DFT results

| Compound | Symmetry | System | Theory | Remark | Result | measured |
|---|---|---|---|---|---|---|
| α-quartz-type FePO4 | P3121 | - | r2SCAN+U | - | largest atom-resolved magnetic moment 3.86 Bohr magnetons; saturation magnetic polarisation Js 0.00 T; min(E_non-FM) − EFM -16 meV per magnetic atom | FePO4 (Pnma): ordered moment = 4.15 μB (for Fe, at 2 K, by neutron diffraction, on a powder) |
| Ta4BaO6 | P4/mmm | - | HSE06 (on a learned potential's structures, which DFT didn't relax again where its forces were small, with any size correction from that potential's own relaxations, and in HSE06's lattice) | - | HSE06-calculated migration energy Em of Cu_i along the easiest route 1.445 eV | - |
| BiGdS3 | Pnma | - | r2SCAN+rVV10 | - | theoretical density 6.56 g/cm3; cohesion energy 4.58 eV per atom | - |
| TiSe2O6 | P-3 | NSP calculation | r2SCAN meta-GGA | - | calculated minimum direct band gap 2.97 eV | - |
| Zn2CuGd | Pnma | - | r2SCAN+rVV10 | - | largest atom-resolved magnetic moment 7.16 Bohr magnetons; saturation magnetic polarisation Js 1.28 T; abs(P(EF)) 2 %; min(E_non-FM) − EFM 24 meV per magnetic atom | - |
| HfBa4O6 | R-3c | - | HSE06 hybrid DFT | - | calculated electronic band gap 4.54 eV | - |
| Cr3Si4 | I4/mmm | (001) surface, no spin | DFT (PBEsol) | - | E_surf 2.63 J/m^2 | - |
| BaRh2B2 | I4/mmm | - | r2SCANh | - | V/N 17.4 Å3/atom | volume = 17.24 Å³/atom (diffraction) |
| Be8VSi7As12P4 | P1 | - | r2SCANh | - | theoretical density 3.79 g/cm3; energy above the convex hull of competing phases 62 meV per atom | - |
| Sn15GaO32 | Fmmm | - | B3LYP | the magnetic order is undecided | net magnetic moment μ 0.02 μB/atom | - |
| Pd2Ba3As3 | Cmcm | - | r2SCAN+rVV10 | another defect is cheaper | ΔE for the lowest-energy site swap of two unlike atoms 0.94 eV | - |
| NbRuO4 | I41md | - | r2SCAN meta-GGA | - | bulk modulus B0 249 GPa | - |
| CdLu2O4 | Fd-3m | - | HSE06 hybrid DFT | - | calculated electronic band gap 3.82 eV | - |
| W4Ta3La7O30 | P-1 | - | HSE06 hybrid DFT | - | formation energy -3.05 eV per atom | - |
| SrCd | Pm-3m | (110) surface | RPBE | relaxed again to a volume 9% larger than its try's | RPBE-calculated hydrogen adsorption energy ΔE_H* -0.27 eV | - |
| Ti5Si2Sb | I4/mcm | - | r2SCAN meta-GGA | - | modulus of elasticity in shear 88 GPa; Young's modulus E 218 GPa | - |